PBE run on NaLi4F5 [C2/m] finished: cell volume per atom = 9.5 A^3/atom
HSE06 run on CrI3 [R-3] finished: calculated energy gap = 1.84 eV; vs experiment: CrI3 (R-3): optical gap 1.51 eV (film, 2 layers, 10 K, transmission absorption spectroscopy)
r2SCAN run on Ac2CuO4 [I4/mmm] finished: mass per unit volume = 9.47 g/cm3, cohesion energy = 6.00 eV/atom
PBE run on NaBF4 [C222_1] finished: cell volume per atom = 21.8 A^3/atom; vs experiment: NaBF4 (Cmcm): volume 12.11 Å³/atom (diffraction)
r2SCAN run on Al3O2 [P-3m1] finished: net magnetization = 0.00 Bohr magnetons per atom
r2SCAN+rVV10 run on Cs5Lu3Cr2S10 [C2/m] finished: max. atomic moment = 2.86 μB, net magnetization = 0.00 T, energy of the lowest non-ferromagnetic order relative to the ferromagnetic state = -2 meV per magnetic atom
r2SCAN run on TaMoC [P21212], no spin finished: formation energy from the elements = -0.43 eV/atom
PBE run on Dy2PdHg [Fm-3m] finished: mass per unit volume = 11.11 g/cm3, energy above the lowest-energy combination of other phases = 50 meV/atom, DOS(EF) = 0.58 per eV per atom